{"compound": "rock-salt SnSe", "method": "r²SCAN", "formation energy [eV per atom]": -0.41, "observed": "SnSe (Pnma): formation enthalpy -94.1 kJ/mol, or -0.488 eV/atom (298 K)"}
{"compound": "HfZr3Si4Se2S2", "space_group": "I4mm, no. 107", "method": "PET-OMAD-S (machine-learned potential)", "formation energy [eV per atom]": -1.23}
{"compound": "tetragonal BaWO4", "method": "PBEsol", "formation energy [eV per atom]": -2.70, "observed": "formation enthalpy -407.7 kcal/mol (298 K)"}
{"compound": "In3AlGa2S3Se3", "space_group": "Cm", "method": "PET-OMat-S+D3(BJ) (machine-learned potential)", "formation energy [eV per atom]": -0.58}
{"compound": "lanthanum lutetium yttrium oxide La2LuYO6", "space_group": "Pm, no. 6", "method": "r²SCAN", "remark": "doubtful: it includes the strain energy of another functional's geometry", "formation energy [eV per atom]": -3.82}
{"compound": "Hf2SSeTe2", "space_group": "Cm, no. 8", "method": "PET-OMat-S (machine-learned potential)", "remark": "doubtful: it includes the strain energy of another functional's geometry", "formation energy [eV per atom]": -1.12}
{"compound": "LiNbO3-type LiTaO3", "method": "r2SCAN+D3(BJ)-ATM", "formation energy [eV per atom]": -2.97, "observed": "formation enthalpy -1416 kJ/mol (rhombohedral, powder, 298 K, oxide melt solution calorimetry with thermochemical cycle)"}
{"compound": "epsilon-Ni3N", "method": "PBEsol", "remark": "doubtful: it includes the strain energy of another functional's geometry", "formation energy [eV per atom]": -0.12}
{"compound": "Pb6SeS5", "space_group": "C2/m", "method": "PET-OMat-S (machine-learned potential)", "formation energy [eV per atom]": -0.55}
{"compound": "PdTiMoS6", "space_group": "Cm", "system": "sheet, 1 layer", "method": "PBE+D3(BJ)", "formation energy [eV per atom]": -0.70}
{"compound": "Hf3S4Se2", "space_group": "C2/m, no. 12", "system": "nanosheet, 1 ML", "method": "PET-OMAD-S+D3(BJ) (machine-learned potential)", "formation energy [eV per atom]": -1.43}
{"compound": "RbHg4As3", "space_group": "P4/mmm", "method": "MACE-MPA-0 (machine-learned potential)", "remark": "doubtful: it relaxed to a cell whose proportions differ from the given one's by over 8%", "formation energy [eV per atom]": -0.01}